Computed values

NaTaSeS (space group P-6m2, no. 187) by PET-OMAD-S+D3(BJ) (machine-learned potential) → arithmetic mean of the Voigt and Reuss shear moduli 52.73 GPa, Young's modulus E in the Hill approximation 130.6 GPa, stiffness matrix element C11 163.8 GPa, stiffness matrix element C12 59.23 GPa, stiffness matrix element C13 41.64 GPa, stiffness matrix element C33 141.7 GPa
NaH (space group Fm-3m) by MACE-MPA-0 (machine-learned potential) → arithmetic mean of the Voigt and Reuss shear moduli 16.47 GPa, Young's modulus E in the Hill approximation 39.92 GPa, stiffness matrix element C11 41.21 GPa, stiffness matrix element C12 14.04 GPa, stiffness matrix element C44 18.73 GPa
ordered Pb3Mg0.5Zn0.5Se4 (space group P2/m, no. 10) by GFN1-xTB (tight binding) → arithmetic mean of the Voigt and Reuss shear moduli 25.99 GPa, Young's modulus E in the Hill approximation 70.09 GPa
gallium(III) arsenide (GaAs) by PET-MAD-S 1.6 (machine-learned potential) → arithmetic mean of the Voigt and Reuss shear moduli 40.46 GPa, Young's modulus E in the Hill approximation 99.86 GPa, stiffness matrix element C11 100.0 GPa, stiffness matrix element C12 43.87 GPa, stiffness matrix element C44 51.67 GPa, Poisson's ratio (Voigt–Reuss–Hill average) 0.234 [experiment: shear modulus = 46.6 GPa, Young's modulus = 119 GPa (single crystal), C11 = 118.8 GPa (single crystal, 298 K, adiabatic), C12 = 54 GPa (cubic, single crystal, 298 K, adiabatic), C44 = 59.4 GPa (at room temperature, on a single crystal), Poisson's ratio = 0.29 (sphalerite)]
zinc-blende InSb (space group F-43m) by DFT-r2SCAN → arithmetic mean of the Voigt and Reuss shear moduli 22.15 GPa, Young's modulus E in the Hill approximation 56.67 GPa, stiffness matrix element C11 62.71 GPa, stiffness matrix element C12 32.82 GPa, stiffness matrix element C44 28.84 GPa, Poisson's ratio (Voigt–Reuss–Hill average) 0.279 [experiment: shear modulus = 24.2 GPa (zincblende, isotropic polycrystal average), Young's modulus = 61.9 GPa (zincblende, isotropic polycrystal average), C11 = 67.2 GPa (zincblende, 298 K), C12 = 35.8 GPa (zincblende), C44 = 30.2 GPa (cubic, single crystal, 298 K), Poisson's ratio = 0.298 (isotropic average of measured elastic constants)]
PdCoNi (space group P-6m2, no. 187) by MACE-MPA-0 (machine-learned potential) → arithmetic mean of the Voigt and Reuss shear moduli 71.02 GPa, Young's modulus E in the Hill approximation 187.2 GPa, Poisson's ratio (Voigt–Reuss–Hill average) 0.318, longitudinal wave speed c_L in a polycrystal 5.237 km/s, polycrystalline transverse sound velocity 2.706 km/s, Debye temperature Θ_D from the average sound velocity 385.7 K
ordered W0.5Mo0.5N (space group P-3m1, no. 164) by PET-OMat-S (machine-learned potential) → arithmetic mean of the Voigt and Reuss shear moduli 221.8 GPa, Young's modulus E in the Hill approximation 549.6 GPa, stiffness matrix element C11 567.0 GPa, stiffness matrix element C12 223.9 GPa, stiffness matrix element C13 216.2 GPa, stiffness matrix element C33 733.0 GPa
YBiCr2O6 (space group R3, no. 146) by PET-OMat-S (machine-learned potential) → arithmetic mean of the Voigt and Reuss shear moduli 58.73 GPa, Young's modulus E in the Hill approximation 155.6 GPa, stiffness matrix element C11 243.6 GPa, stiffness matrix element C12 126.0 GPa, stiffness matrix element C13 108.6 GPa, stiffness matrix element C33 178.9 GPa
SnZrO3 (space group Pm-3m, no. 221) by DFT-PBEsol → arithmetic mean of the Voigt and Reuss shear moduli 77.99 GPa, Young's modulus E in the Hill approximation 203.0 GPa, stiffness matrix element C11 328.4 GPa, stiffness matrix element C12 91.37 GPa, stiffness matrix element C44 58.57 GPa
HfAu3 (space group R-3m, no. 166) by PET-OMat-S (machine-learned potential) → arithmetic mean of the Voigt and Reuss shear moduli 27.11 GPa, Young's modulus E in the Hill approximation 76.42 GPa, stiffness matrix element C11 160.3 GPa, stiffness matrix element C12 130.3 GPa, stiffness matrix element C13 117.1 GPa, stiffness matrix element C33 225.3 GPa
Ta3Zr3Sb2 (space group Pmm2, no. 25) by PET-OMat-S (machine-learned potential) → arithmetic mean of the Voigt and Reuss shear moduli 36.82 GPa, Young's modulus E in the Hill approximation 100.7 GPa
ScTaFe3Pt3 (space group P-4m2) by PET-OMat-S (machine-learned potential) → arithmetic mean of the Voigt and Reuss shear moduli 64.67 GPa, Young's modulus E in the Hill approximation 164.1 GPa, stiffness matrix element C11 176.9 GPa, stiffness matrix element C12 116.8 GPa, stiffness matrix element C13 80.66 GPa, stiffness matrix element C33 163.3 GPa
ordered Mg0.25Cd0.25Hg0.5Se (space group Pmm2, no. 25) by PET-MAD-S 1.6 (machine-learned potential) → arithmetic mean of the Voigt and Reuss shear moduli 14.01 GPa, Young's modulus E in the Hill approximation 38.20 GPa, Poisson's ratio (Voigt–Reuss–Hill average) 0.364, longitudinal wave speed c_L in a polycrystal 3.252 km/s, polycrystalline transverse sound velocity 1.505 km/s, Debye temperature Θ_D from the average sound velocity 164.9 K
ordered Zr0.5Ti0.5V2Si6 (space group P2, no. 3) by MACE-MPA-0 (machine-learned potential) → arithmetic mean of the Voigt and Reuss shear moduli 125.1 GPa, Young's modulus E in the Hill approximation 304.5 GPa, Poisson's ratio (Voigt–Reuss–Hill average) 0.217, longitudinal wave speed c_L in a polycrystal 8.625 km/s, polycrystalline transverse sound velocity 5.183 km/s, Debye temperature Θ_D from the average sound velocity 717.3 K
ordered SnSe0.5Te0.5 (space group P4/mmm, no. 123), at p = 1.5 GPa by DFT (LDA) → arithmetic mean of the Voigt and Reuss shear moduli 32.90 GPa, Young's modulus E in the Hill approximation 83.35 GPa, stiffness matrix element C11 102.6 GPa, stiffness matrix element C12 67.05 GPa, stiffness matrix element C13 8.66 GPa, stiffness matrix element C33 161.7 GPa
rock-salt lanthanum bismuthide by MACE-MPA-0 (machine-learned potential) → arithmetic mean of the Voigt and Reuss shear moduli 31.36 GPa, Young's modulus E in the Hill approximation 77.45 GPa, stiffness matrix element C11 114.4 GPa, stiffness matrix element C12 15.84 GPa, stiffness matrix element C44 22.97 GPa, Poisson's ratio (Voigt–Reuss–Hill average) 0.235